Computed values

Compound; Symmetry; Case; Method; Remark; Result; lab value
FeTi2Ga2; P4/mbm; -; PBEsol+SOC; -; magnetic moment 0.17 Bohr magnetons per atom; -
CO2-I; -; at a pressure of 6 GPa; G0W0+BSE; -; "ground-state direct-exciton binding energy 4.116 eV; BSE refractive index at 589 nm 1.555"; CO2 (solid, Pa-3) at ambient pressure: refractive index 1.41 (at 589 nm)
Zn2CdPb4STe6; Cm; -; r2SCAN; -; V/N 32.8 A^3/atom; -
Al2InAgTe4; No. 82; -; AM05; -; electronic density of states near the Fermi level (within about 0.2 eV) 0.089 states/eV per atom; -
GaAuNb; No. 194; -; HISS; -; V/N 16.5 A^3/atom; -
HgPb2SSe2; No. 36; -; PBEsol; -; theoretical E_gap 0.21 eV; -
Ni6Pt6PdCo; No. 8; -; PBEsol; -; magnetic moment 0.57 Bohr magnetons per atom; -
Nb3InO9; P6mm; -; r2SCAN; -; "mass density 4.740 g cm⁻³; avg. NN distance rNN 1.937 Å; unit-cell parameter a 7.368 Å; unit-cell parameter c 4.005 Å; average distance from the Nb site to its 6 nearest neighbors 1.989 Å"; -
Nb3TiS4Se4; No. 156; at a pressure of 3 GPa; r2SCAN+D3(BJ)-ATM; -; "electronic density of states near the Fermi level (within about 0.4 eV) 0.360 states/eV per atom; spin polarization P close to the Fermi level -33.44 %; highest spin magnetic moment among all atomic sites 0.524 μ_B"; -
Cu3Ni2Co2; No. 44; -; MACE-MPA-0 (machine-learned potential); without LO-TO splitting; highest phonon wavenumber at q = 0 (without LO–TO splitting) 248 cm⁻¹; -
CaNbS3; Pm-3m; -; r2SCAN; -; V/N 22.2 A^3/atom; -
Ni4Mn; No. 87; -; MACE-MPA-0 (machine-learned potential); -; bulk modulus B 171 GPa; -
Al2Ga2Sc3N7; No. 160; -; PET-OMAD-S (machine-learned potential); -; frequency of the lowest Γ-point optical mode (negative values denote imaginary frequencies) 83.15 cm⁻¹; -
Ba6Se4S; No. 12; (100) in-plane biaxial strain of +2%; PET-OMat-S (machine-learned potential); -; V/N 40.5 A^3/atom; -
Hf5Te4; No. 87; -; PET-OMat-S (machine-learned potential); -; V/N 24.3 A^3/atom; -
AlAuAg; No. 65; -; r2SCAN; -; "mass density 11.27 g cm⁻³; avg. NN distance rNN 2.717 Å"; -
Mo2NiSi2; No. 12; +2% [001] uniaxial strain; PET-OMat-S (machine-learned potential); -; "E_strain -0.473 meV per atom; uniaxial normal stress (compression negative) 1.044 GPa"; -
Ca2Nb2O7; C2/m; -; MACE-MPA-0 (machine-learned potential); -; V/N 16.7 A^3/atom; Ca2Nb2O7 (Pna21): volume 12.72 Å³/atom (diffraction)
B2 PdTi; No. 221; -; r2SCAN; -; "electronic density of states near the Fermi level (within about 0.2 eV) 1.471 states/eV per atom; average Fermi velocity 3.662 10⁵ m/s"; -
SnHfO4; No. 31; +3% [001] uniaxial strain; PET-OMAD-S (machine-learned potential); -; V/N 12.4 A^3/atom; -
SnPAs2; R3m; -; r2SCAN+rVV10; -; bulk modulus B 36 GPa; -
K3TaSe4; I-42m; -; PBEsol; -; "Hill-averaged shear modulus GH 1.67 GPa; aggregate Young's modulus Y (VRH) 4.83 GPa; elastic modulus C11 20.59 GPa; elastic modulus C12 13.00 GPa; elastic modulus C13 13.52 GPa"; -
Au2Sc3Mg; No. 123; -; PET-OMat-S (machine-learned potential); -; V/N 20.7 A^3/atom; -
LiIrS2; P-3m1; -; PBEsol; -; V/N 15.6 A^3/atom; -